Relaxed structures from a DFT study of interstitial Pt in HfSiO4 (I41/amd)

They can include metastable forms and reference structures, such as a clean host or a free molecule. Learned potentials proposed many of the starting structures, and made any amorphous part.

A periodic cell (Hf16O64PtSi16, charge -2), relaxed in DD-RSH-CAM with forces of up to 0.18 eV/Å left:
97
Lattice="6.5812 -6.5812 5.9708 6.5812 6.5812 5.9708 -6.5812 -6.5812 5.9708" pbc="T T T"
O -1.206 -1.693 2.654
O 1.204 -1.657 2.688
Si -0.025 -1.657 3.732
Hf 3.343 1.695 3.736
O 3.324 -2.84 4.116
O 3.309 -0.449 4.152
O -0.022 -2.852 4.809
O -0.022 -0.447 4.801
Hf 0.055 -4.914 5.211
Si 3.298 -1.664 5.215
O 4.493 -5.038 5.643
O 2.087 -4.722 5.58
O 4.554 1.587 5.642
O -4.505 -4.971 5.656
O -2.074 -4.955 5.65
O 2.163 1.435 5.675
O 2.084 -1.673 6.276
O 4.502 -1.717 6.288
O 2.659 -6.851 6.365
Si 3.24 -5.26 6.707
Si -3.287 -4.962 6.711
Hf 0 -1.641 6.714
Hf 6.563 4.921 6.728
Hf 6.589 -1.664 6.752
Si 3.393 1.51 6.758
O 0.004 -6.049 7.129
O 6.577 -3.751 7.144
O 6.592 2.83 7.14
O 6.625 -6.153 7.174
O 0.01 -3.682 7.164
O 6.597 0.42 7.156
O -3.279 -6.155 7.8
O 3.22 -3.87 7.757
O -3.279 -3.759 7.776
O 3.349 0.294 7.803
O 3.504 2.672 7.881
Hf 3.281 -8.145 8.112
O 3.71 -6.093 8.099
Hf -3.32 -8.23 8.235
Si 0.03 -4.877 8.232
Si 6.62 -4.939 8.238
Hf 3.293 -1.795 8.178
Si 6.595 1.629 8.216
O 1.237 -1.66 8.628
O -1.145 -1.604 8.593
O 5.368 -1.643 8.607
O -1.228 -8.183 8.682
O 1.185 -8.081 8.657
O 7.768 -1.694 8.678
O 1.229 -4.962 9.299
O -1.175 -4.939 9.29
O 7.836 -4.904 9.309
O 5.427 1.602 9.325
O 7.811 1.642 9.265
O 5.461 -4.915 9.355
Si 0.004 -8.201 9.735
Hf 3.345 -4.963 9.726
Si 6.54 -1.675 9.733
Si 0.028 -1.647 9.699
Hf 3.325 1.612 9.713
Hf 9.879 1.643 9.721
O 10.099 -2.81 10.018
O 9.922 -0.441 9.989
O 3.258 -9.474 10.143
O 3.291 -2.872 10.119
O 3.278 -0.462 10.145
O 3.234 -7.026 10.225
O 6.303 -2.908 10.728
O 0.013 -9.442 10.769
O -0.012 -7.026 10.836
O 0.037 -2.868 10.751
O 0.041 -0.444 10.775
O 6.543 -0.448 10.796
Hf -0.02 -11.536 11.214
Si 3.267 -8.275 11.214
Hf 6.552 -4.954 11.199
Hf 0.035 -4.938 11.205
Si 3.248 -1.666 11.194
Si 9.844 -1.497 11.245
O 4.495 -4.969 11.627
O 2.078 -4.913 11.648
Pt 8.373 -2.851 12.167
O 11.186 -1.667 12.218
O 2.071 -8.286 12.31
O 4.494 -8.265 12.276
O 2.053 -1.683 12.274
O 4.42 -1.652 12.306
Si 3.291 -4.943 12.701
Hf 6.43 -1.483 12.763
O 6.591 -6.154 13.11
O 6.454 -3.757 13.135
O 3.292 -6.152 13.743
O 3.313 -3.734 13.769
Hf 3.322 -8.251 14.211
Si 6.573 -4.963 14.199
O 7.803 -4.945 15.236
O 5.387 -4.962 15.284

A periodic cell (Hf16O64PtSi16, charge -3, net moment 1 μB), relaxed in DD-RSH-CAM with forces of up to 0.13 eV/Å left:
97
Lattice="6.5812 -6.5812 5.9708 6.5812 6.5812 5.9708 -6.5812 -6.5812 5.9708" pbc="T T T"
O -1.192 -1.692 2.654
O 1.213 -1.66 2.685
Si -0.012 -1.652 3.739
Hf 3.336 1.694 3.756
O 3.328 -2.85 4.124
O 3.331 -0.462 4.137
O -0.022 -2.858 4.807
O 0.02 -0.46 4.812
Hf 0.053 -4.915 5.222
Si 3.305 -1.666 5.21
O 2.086 -4.731 5.589
O 4.489 -5.055 5.654
O -4.505 -4.969 5.659
O -2.078 -4.955 5.652
O 2.226 1.332 5.676
O 4.591 1.59 5.659
O 2.098 -1.682 6.279
O 4.512 -1.713 6.274
O 2.648 -6.873 6.367
Si 3.237 -5.272 6.716
Si -3.289 -4.958 6.716
Hf 6.591 -1.66 6.745
Hf 0.008 -1.617 6.703
Hf 6.569 4.917 6.731
Si 3.418 1.494 6.764
O 0.005 -6.072 7.122
O 6.576 -3.749 7.13
O 6.592 2.834 7.145
O 6.625 -6.15 7.172
O 0.007 -3.686 7.162
O 6.614 0.422 7.156
O -3.287 -6.146 7.808
O 3.229 -3.872 7.753
O -3.273 -3.753 7.774
O 3.378 0.294 7.826
O 3.507 2.666 7.886
Hf 3.282 -8.177 8.073
O 3.695 -6.106 8.105
Hf -3.307 -8.228 8.239
Si 0.029 -4.896 8.219
Si 6.624 -4.932 8.234
Hf 3.292 -1.799 8.174
Si 6.597 1.631 8.217
O 1.201 -8.117 8.636
O 1.237 -1.65 8.622
O -1.142 -1.587 8.589
O 5.363 -1.597 8.568
O -1.217 -8.177 8.676
O 7.75 -1.722 8.69
O -1.174 -4.952 9.283
O 1.23 -4.967 9.29
O 5.465 -4.888 9.34
O 7.853 -4.891 9.281
O 5.428 1.603 9.325
O 7.812 1.648 9.266
Si 0.019 -8.21 9.716
Hf 3.363 -4.964 9.738
Si 6.502 -1.655 9.73
Si 0.03 -1.644 9.694
Hf 3.323 1.612 9.714
Hf 9.874 1.638 9.728
O 10.145 -2.81 10.009
O 9.899 -0.452 9.996
O 3.255 -2.86 10.11
O 3.265 -9.469 10.154
O 3.283 -0.458 10.158
O 3.225 -7.001 10.267
O 0.041 -2.869 10.74
O 6.065 -2.801 10.74
O 0.016 -9.446 10.759
O 0.014 -7.032 10.82
O 0.055 -0.446 10.775
O 6.569 -0.415 10.778
Hf -0.023 -11.541 11.215
Si 3.27 -8.267 11.221
Hf 0.046 -4.939 11.194
Hf 6.573 -4.876 11.212
Si 3.247 -1.667 11.2
Si 9.837 -1.518 11.252
O 4.469 -4.919 11.627
O 2.064 -4.9 11.661
Pt 8.379 -2.938 12.082
O 11.2 -1.653 12.206
O 2.076 -8.294 12.323
O 4.498 -8.265 12.282
O 2.045 -1.686 12.273
O 4.397 -1.621 12.332
Si 3.286 -4.93 12.705
Hf 6.445 -1.551 12.71
O 6.595 -6.138 13.121
O 6.365 -3.729 13.203
O 3.291 -6.147 13.744
O 3.298 -3.734 13.788
Hf 3.324 -8.252 14.217
Si 6.553 -4.955 14.211
O 7.795 -4.937 15.241
O 5.379 -4.993 15.313

A periodic cell (Hf16O64PtSi16, charge -4), relaxed in DD-RSH-CAM with forces of up to 0.14 eV/Å left:
97
Lattice="6.5812 -6.5812 5.9708 6.5812 6.5812 5.9708 -6.5812 -6.5812 5.9708" pbc="T T T"
O 1.289 -1.661 2.688
Si -0.059 -1.786 3.689
Hf 3.282 1.626 3.723
O 3.322 -2.871 4.139
O 3.308 -0.453 4.158
O -0.006 -2.92 4.903
O 0.319 -0.594 4.957
Hf -0.022 -5.062 5.144
Si 3.303 -1.669 5.213
O 4.465 -4.991 5.649
O -4.423 -4.855 5.575
O 2.067 -4.933 5.585
O 2.105 1.589 5.62
O 4.504 1.674 5.642
O -2.06 -4.964 5.652
O 2.158 -1.749 6.34
O 4.521 -1.639 6.263
Si 3.244 -4.963 6.699
Si -3.278 -4.934 6.702
Hf 0.032 -1.671 6.681
Si 3.287 1.61 6.696
Hf 6.559 -1.541 6.771
O 6.982 2.852 6.833
Hf 6.61 4.978 6.812
O 6.901 -6.008 6.957
O 6.576 -3.682 7.011
O 0.008 -6.165 7.091
O 6.511 0.611 7.148
O -0.01 -3.753 7.158
O 3.013 -6.157 7.74
O -3.273 -6.15 7.757
O 3.296 -3.755 7.78
O -3.259 -3.732 7.775
O 3.268 0.406 7.761
O 3.254 2.8 7.783
Hf 3.243 -8.276 8.202
Hf -3.298 -8.229 8.192
Si -0.021 -4.97 8.183
Si 6.523 -4.815 8.225
Hf 3.311 -1.652 8.192
Si 6.493 2.007 8.191
O 5.833 3.649 8.524
O -1.235 -8.173 8.645
O 1.173 -8.224 8.615
O 7.746 -1.776 8.628
O -1.249 -1.623 8.595
O 1.194 -1.628 8.606
O 5.346 -1.486 8.574
Pt 5.216 -6.591 8.941
O -1.236 -5.011 9.24
O 7.87 -4.942 9.225
O 1.174 -4.959 9.27
O 5.346 1.465 9.311
O 7.745 1.756 9.257
O 5.834 -3.669 9.361
Si -0.021 -8.214 9.702
Hf 3.243 -4.909 9.683
Si 6.493 -2.028 9.694
Si -0.033 -1.64 9.663
Hf 3.311 1.631 9.693
Hf 9.837 1.641 9.683
O 3.297 -9.429 10.105
O 3.012 -7.027 10.146
O 9.897 -2.859 10.125
O 3.253 -2.822 10.102
O 9.852 -0.457 10.118
O 3.268 -0.428 10.124
O -0.058 -2.891 10.64
O -0.011 -9.432 10.727
O 6.511 -0.632 10.737
O -0.031 -0.45 10.74
O 0.008 -7.019 10.794
Hf 6.61 -4.998 11.072
O 6.982 -2.872 11.053
Hf 0.031 -11.512 11.204
Si 3.243 -8.221 11.186
Hf 0.041 -4.919 11.185
Si 9.905 -1.658 11.205
Si 3.287 -1.632 11.189
O 2.158 -4.986 11.546
O 4.532 -4.916 11.57
O 4.465 -8.193 12.236
O 4.504 -1.696 12.243
O 2.067 -8.251 12.3
O 11.114 -1.688 12.286
O 2.105 -1.61 12.265
O 8.739 -1.617 12.31
Si 3.324 -4.944 12.651
Hf 6.622 -1.684 12.671
O 6.55 -6.152 13.116
O 6.524 -3.712 13.217
O 3.271 -6.146 13.738
O 3.316 -3.744 13.731
Hf 3.255 -8.243 14.173
Si 6.548 -4.963 14.193
O 7.776 -4.976 15.25
O 5.332 -4.98 15.261

A periodic cell (Hf16O64PtSi16, charge +3, atomic moments summing to 0.9 μB), relaxed in r2SCAN:
97
Lattice="6.5812 -6.5812 5.9708 6.5812 6.5812 5.9708 -6.5812 -6.5812 5.9708" pbc="T T T"
O -1.205 -1.727 2.626
O 1.252 -1.499 2.645
Si -0.03 -1.608 3.736
Hf 3.369 1.686 3.793
O 3.318 -2.87 4.146
O 3.312 -0.433 4.091
O 0.075 -2.844 4.767
O -0.04 -0.381 4.785
Hf 0.045 -4.926 5.186
Si 3.294 -1.624 5.215
O -2.05 -4.818 5.516
O 2.069 -4.949 5.629
O 4.474 -4.947 5.612
O 2.082 1.632 5.585
O 4.515 1.653 5.629
O -4.559 -5.03 5.983
O 2.074 -1.624 6.285
O 4.513 -1.624 6.286
Hf 6.418 4.775 6.624
Si 3.27 -4.941 6.72
Si -3.073 -4.808 6.712
Hf 0.008 -1.636 6.72
Hf 6.583 -1.621 6.712
Si 3.278 1.639 6.69
O -0.033 -6.144 7.108
O -0.01 -3.712 7.112
O 6.451 -3.697 7.079
O 6.604 0.418 7.101
O 6.615 2.83 7.103
O 6.25 -6.143 7.218
Pt -4.955 -6.418 7.431
O -2.979 -6.178 7.703
O 3.311 -6.155 7.799
O 3.284 -3.719 7.781
O 3.288 0.429 7.777
O 3.276 2.855 7.77
O -3.15 -3.708 7.854
Hf 3.273 -8.223 8.215
Si 0.007 -4.93 8.188
Si 6.398 -4.78 8.248
Hf 3.291 -1.66 8.188
Si 6.61 1.614 8.186
Hf -3.112 -8.389 8.261
O -1.153 -8.269 8.629
O 1.246 -8.203 8.61
O 7.792 -1.665 8.609
O -1.216 -1.602 8.618
O 1.224 -1.633 8.627
O 5.357 -1.645 8.621
O 7.775 -4.898 9.154
O 5.385 1.639 9.233
O -1.197 -4.952 9.293
O 1.213 -4.939 9.275
O 7.813 1.639 9.273
O 5.303 -4.819 9.384
Hf 3.352 1.636 9.591
Si 0.064 -8.231 9.706
Hf 3.249 -4.943 9.72
Si -0.001 -1.621 9.691
Si 6.58 -1.644 9.695
Hf 9.859 1.608 9.706
O 3.238 -9.485 10.121
O 3.311 -7.033 10.109
O 3.276 -2.862 10.095
O 9.841 -2.865 10.12
O 9.857 -0.433 10.11
O 3.302 -0.395 10.156
O -0.055 -2.874 10.748
O 0.043 -9.451 10.77
O 0.023 -7.018 10.772
O 6.612 -2.864 10.78
O -0.008 -0.436 10.827
O 6.57 -0.422 10.77
Hf -0.11 -11.474 11.142
Si 3.295 -8.251 11.19
Hf 0.02 -4.973 11.164
Si 3.322 -1.661 11.171
Si 9.815 -1.645 11.179
Hf 6.551 -4.916 11.263
O 2.073 -4.944 11.602
O 4.507 -4.945 11.649
O 2.057 -1.72 12.242
O 2.087 -8.259 12.282
O 4.523 -8.255 12.256
O 4.512 -1.724 12.279
O 11.031 -1.681 12.257
O 8.633 -1.622 12.275
Si 3.281 -4.972 12.689
Hf 6.605 -1.636 12.667
O 6.62 -6.142 13.115
O 6.627 -3.717 13.123
O 3.277 -6.171 13.773
O 3.278 -3.765 13.785
Hf 3.294 -8.205 14.176
Si 6.626 -4.935 14.203
O 5.375 -4.926 15.257
O 7.812 -4.948 15.337

A periodic cell (Hf16O64PtSi16, charge -1, atomic moments summing to 0.9 μB), relaxed in r2SCAN:
97
Lattice="6.5812 -6.5812 5.9708 6.5812 6.5812 5.9708 -6.5812 -6.5812 5.9708" pbc="T T T"
O 1.231 -1.661 2.66
O -1.2 -1.623 2.655
Si 0.009 -1.679 3.726
Hf 3.316 1.624 3.725
O 3.377 -0.488 4.077
O 3.308 -2.898 4.155
O 0.007 -2.891 4.801
O -0.01 -0.473 4.805
Hf 0.021 -4.948 5.233
Si 3.313 -1.656 5.206
O 2.196 1.138 5.547
O -4.511 -4.954 5.624
O -2.064 -4.949 5.647
O 4.55 1.672 5.643
O 4.523 -4.956 5.656
O 2.09 -4.931 5.663
O 2.09 -1.651 6.281
O 4.523 -1.627 6.288
Si -3.298 -4.945 6.705
Si 3.312 -4.926 6.738
Hf 0.021 -1.633 6.71
Hf 6.592 -1.639 6.728
Si 3.321 1.714 6.738
Hf 6.582 4.93 6.715
O 6.611 -6.155 7.124
O -0.01 -6.109 7.138
O 0.008 -3.69 7.143
O 6.57 -3.718 7.13
O 6.611 0.43 7.135
O 6.599 2.862 7.155
O -3.307 -6.149 7.798
O -3.309 -3.718 7.753
O 3.308 -3.684 7.789
O 3.306 0.464 7.82
O 3.376 -6.093 7.867
O 3.628 2.826 7.968
Hf -3.288 -8.239 8.213
Hf 3.317 -8.206 8.218
Si 0.01 -4.903 8.218
Si 6.594 -4.938 8.2
Hf 3.302 -1.605 8.191
Si 6.607 1.635 8.225
O -1.21 -8.184 8.642
O 1.22 -8.246 8.629
O -1.149 -1.572 8.567
O 1.252 -1.638 8.621
O 5.367 -1.568 8.581
O 7.798 -1.699 8.671
O -1.2 -4.959 9.289
O 5.372 -4.979 9.272
O 1.232 -4.92 9.284
O 7.802 -4.917 9.285
O 5.433 1.571 9.347
O 7.834 1.637 9.293
Si 0.013 -8.225 9.715
Hf 3.294 -4.924 9.702
Si 0.025 -1.636 9.69
Si 6.539 -1.645 9.704
Hf 9.884 1.605 9.723
Hf 3.332 1.652 9.703
O 10.209 -2.827 9.946
O 3.274 -7.014 10.116
O 3.309 -2.858 10.12
O 9.888 -0.464 10.094
O 3.292 -0.43 10.116
O 3.272 -9.444 10.161
O 6.261 -2.868 10.729
O -0.012 -9.445 10.785
O 0.03 -7.008 10.79
O 0.017 -2.863 10.759
O 0.03 -0.431 10.78
O 6.594 -0.444 10.804
Hf 0.01 -11.524 11.187
Si 3.284 -8.218 11.21
Hf 6.508 -5.012 11.151
Hf 0.001 -4.931 11.2
Si 9.902 -1.714 11.177
Si 3.279 -1.641 11.194
O 4.464 -4.999 11.577
O 2.06 -4.918 11.62
Pt 8.323 -3.29 11.942
O 2.07 -8.209 12.29
O 4.517 -8.214 12.268
O 2.059 -1.663 12.265
O 11.131 -1.672 12.271
O 4.464 -1.582 12.308
O 8.778 -1.138 12.368
Si 3.279 -4.94 12.691
Hf 6.509 -1.571 12.734
O 6.595 -6.138 13.082
O 6.263 -3.715 13.155
O 3.292 -6.151 13.77
O 3.309 -3.724 13.765
Hf 3.331 -8.233 14.182
Si 6.54 -4.937 14.181
O 7.799 -4.883 15.215
O 5.367 -5.014 15.305

A periodic cell (Hf16O64PtSi16, charge -3, atomic moments summing to 0.8 μB), relaxed in r2SCAN:
97
Lattice="6.5812 -6.5812 5.9708 6.5812 6.5812 5.9708 -6.5812 -6.5812 5.9708" pbc="T T T"
O 1.34 -1.657 2.72
Si -0.037 -1.754 3.674
Hf 3.33 1.649 3.736
O 3.355 -2.858 4.145
O 3.332 -0.41 4.184
O 0.017 -2.848 4.924
O 0.302 -0.477 4.924
Hf 0 -4.928 5.197
Si 3.323 -1.651 5.232
O -4.451 -4.882 5.588
O 2.077 -4.869 5.576
O 2.104 1.669 5.637
O 4.534 1.683 5.637
O -2.047 -4.942 5.659
O 4.519 -4.943 5.664
O 2.14 -1.719 6.343
O 4.542 -1.647 6.31
Si -3.278 -4.922 6.709
Si 3.257 -4.92 6.689
Hf 0.034 -1.623 6.683
Hf 6.588 -1.501 6.749
Si 3.318 1.606 6.707
O 7.013 2.828 6.824
Hf 6.582 4.9 6.855
O 6.831 -5.988 7.019
O 0.014 -6.15 7.108
O -0.004 -3.712 7.148
O 6.658 -3.597 7.093
O 6.52 0.568 7.17
O 3.033 -6.153 7.702
O -3.286 -6.136 7.787
O -3.262 -3.702 7.778
O 3.302 -3.727 7.786
O 3.294 0.38 7.763
O 3.285 2.79 7.812
Hf 3.179 -8.315 8.192
Hf -3.296 -8.209 8.191
Si -0.006 -4.94 8.194
Si 6.691 -4.815 8.163
Hf 3.296 -1.674 8.225
Si 6.52 1.982 8.204
O 5.886 3.605 8.539
O 1.128 -8.264 8.558
O -1.247 -8.184 8.621
O -1.229 -1.579 8.572
O 1.219 -1.612 8.616
O 5.377 -1.613 8.644
O 7.815 -1.582 8.646
Pt 5.087 -6.897 8.844
O -1.241 -4.977 9.24
O 1.189 -4.932 9.279
O 7.875 -4.902 9.279
O 5.49 -4.58 9.262
O 5.365 1.434 9.337
O 7.784 1.77 9.274
Si -0.031 -8.202 9.698
Hf 3.277 -4.992 9.688
Si -0.024 -1.607 9.679
Si 6.598 -1.629 9.716
Hf 3.339 1.626 9.701
Hf 9.845 1.668 9.68
O 3.295 -9.461 10.111
O 3.305 -2.85 10.113
O 9.892 -2.847 10.077
O 3.271 -0.424 10.114
O 9.891 -0.412 10.138
O 2.752 -7.056 10.152
O -0.079 -2.883 10.64
O 0.001 -9.422 10.748
O -0.032 -0.392 10.748
O -0.03 -6.999 10.794
O 6.635 -2.841 10.797
O 6.626 -0.429 10.805
Hf 0.034 -11.485 11.18
Si 3.221 -8.209 11.163
Hf 6.625 -4.983 11.173
Hf 0.069 -4.904 11.164
Si 9.899 -1.659 11.188
Si 3.28 -1.641 11.188
O 2.164 -4.987 11.547
O 4.57 -4.989 11.606
O 4.478 -8.137 12.21
O 8.651 -1.697 12.23
O 4.52 -1.632 12.242
O 2.07 -8.284 12.331
O 11.093 -1.742 12.28
O 2.09 -1.593 12.277
Si 3.331 -4.94 12.662
Hf 6.575 -1.647 12.662
O 6.595 -6.135 13.119
O 6.576 -3.718 13.083
O 3.338 -3.709 13.726
O 3.275 -6.133 13.771
Hf 3.302 -8.212 14.152
Si 6.578 -4.916 14.181
O 5.35 -4.903 15.244
O 7.803 -4.92 15.247
